{"formula": "ZrScPd4Zn6", "sg": "I4mm", "xc": "HSE03", "DOS near E_F (about ±0.4 eV) [states/eV per atom]": 0.418}
{"formula": "WV3S6Te2", "sg": "P3m1", "xc": "MS0", "DOS near E_F (about ±0.4 eV) [states/eV per atom]": 0.207, "spin polarisation of the electronic states near the Fermi level [%]": 2.90, "maximum spin magnetic moment on a single atom [μ_B]": 1.097}
{"formula": "HfTaGe", "sg": "P4/nmm", "xc": "DFT-LDA", "DOS near E_F (about ±0.4 eV) [states/eV per atom]": 0.394}
{"formula": "Zr3TiSe8", "sg": "R-3m", "xc": "DFT-LDA", "remark": "doubtful", "DOS near E_F (about ±0.4 eV) [states/eV per atom]": 0.201}
{"formula": "TiTaC2", "sg": "P-3m1", "xc": "DFT (PBEsol)", "DOS near E_F (about ±0.4 eV) [states/eV per atom]": 0.267}
{"formula": "Ti3C2V", "sg": "P6_3/mmc", "xc": "r2SCAN meta-GGA", "DOS near E_F (about ±0.4 eV) [states/eV per atom]": 0.698}
{"formula": "Hf3ScTi4As4", "sg": "I4mm", "case": "on the lattice of Hf3ScTi4P4", "xc": "v2-sregTM", "DOS near E_F (about ±0.4 eV) [states/eV per atom]": 0.529}
{"formula": "L10 MnPt", "xc": "r2SCAN meta-GGA", "DOS near E_F (about ±0.4 eV) [states/eV per atom]": 0.338, "maximum spin magnetic moment on a single atom [μ_B]": 4.109, "experiment": "ordered moment = 4.3 μB (powder, for Mn, 295 K, neutron diffraction)"}